{"formula": "trigonal calcium indium germanide CaIn2Ge2", "sg": "P-3m1", "xc": "DFT (r2SCAN)", "formation energy from the elements [eV/atom]": -0.37}
{"formula": "NiPd2Zn", "sg": "Fm-3m", "case": "on the lattice of NiAu2Zn", "xc": "PBEsol+DMFT", "largest local d moment surviving at long times in the paramagnet [Bohr magnetons]": 0.907, "largest instantaneous d-shell magnetic moment [Bohr magnetons]": 1.035}
{"formula": "InBPSb", "sg": "Pmm2", "xc": "DFT (r2SCAN)", "crystal density [g/cm^3]": 5.396, "nearest-neighbor distance averaged over all atoms [Å]": 2.337, "a-axis lattice constant [Å]": 3.236, "lattice parameter b [Å]": 3.512, "lattice constant c [Å]": 15.07, "avg. NN distance at the B site (4 neighbors) [Å]": 2.061}
{"formula": "NiCu4", "sg": "I4/m", "case": "+2.4% biaxial strain in the (001) plane, other dimensions held", "xc": "hybrid DFT (HSE06)", "remark": "without LO-TO splitting", "highest Γ-point phonon frequency [cm⁻¹]": 206}
{"formula": "NaBeSb", "sg": "P63/mmc", "xc": "DFT (LDA)", "computed bandgap energy [eV]": 0.83}
{"formula": "rhombohedral Rb2InSbI6", "sg": "R3", "case": "at 1 GPa", "xc": "DFT-PBEsol", "remark": "doubtful: the gap is so narrow that the bands may be crossed or inverted", "computed smallest direct gap [eV]": 0.103}
{"formula": "tetragonal cobalt gallium germanide Co4Ga3Ge", "sg": "P4/mmm", "xc": "PET-OMat-S (machine-learned potential)", "lowest optical-branch frequency at the BZ center (negative for an imaginary mode) [cm⁻¹]": 73.16}
{"formula": "monoclinic chlorine monofluoride", "sg": "P2_1/c", "xc": "HSE06+D3", "mean atomic volume [Å^3/atom]": 21.4}
{"formula": "monoclinic InSbSTe2", "sg": "C2/m", "xc": "r²SCAN+D3(BJ)", "average distance from S to its 6 nearest neighbors [Å]": 2.920}
{"formula": "trigonal lithium hexafluorotitanate", "sg": "P-31m", "xc": "PET-MAD-S 1.6 (machine-learned potential)", "modulus of rigidity (Hill average) [GPa]": 43.22, "aggregate Young's modulus Y (VRH) [GPa]": 105.8, "elastic tensor component C11 [GPa]": 108.8, "elastic tensor component C12 [GPa]": 31.18, "elastic tensor component C13 [GPa]": 41.41, "elastic tensor component C33 [GPa]": 134.9}
{"formula": "tetragonal CrRh2Sn intermetallic", "sg": "I4/mmm", "xc": "DFT (r2SCAN)", "a-axis lattice constant [Å]": 4.106, "lattice constant c [Å]": 7.180, "crystal density [g/cm^3]": 10.33, "nearest-neighbor distance averaged over all atoms [Å]": 2.727, "observed": "a = 4.09, c = 7.16 Å"}
{"formula": "orthorhombic Al2B3N5", "sg": "Imm2", "case": "+1% biaxial strain parallel to (001)", "xc": "DFT (r2SCAN)", "total energy per atom referenced to zero strain [meV per atom]": 2.332, "mean in-plane normal stress in the tension-positive convention [GPa]": 5.285}
{"formula": "monoclinic AuAsO2", "sg": "P2_1/m", "case": "+1.6% (001) biaxial strain, out-of-plane dimension fixed", "xc": "DFT (r2SCAN)", "total energy per atom referenced to zero strain [meV per atom]": 2.083, "mean in-plane normal stress in the tension-positive convention [GPa]": 1.274}
{"formula": "monoclinic Au2AgCoIn2 intermetallic", "sg": "C2", "xc": "DFT (r2SCAN)", "remark": "not the ground state; doubtful", "formation energy from the elements [eV/atom]": 0.02}
{"formula": "cubic cesium metatantalate", "xc": "DFT-PBEsol", "mean atomic volume [Å^3/atom]": 13.8}
{"formula": "YScTi", "sg": "I4mm", "case": "on the lattice of YScZr", "xc": "DFT-PBEsol", "in-plane ρλ product [10⁻¹⁶ Ω m²]": 10.34, "c-axis resistivity–mean free path product [10⁻¹⁶ Ω m²]": 21.88}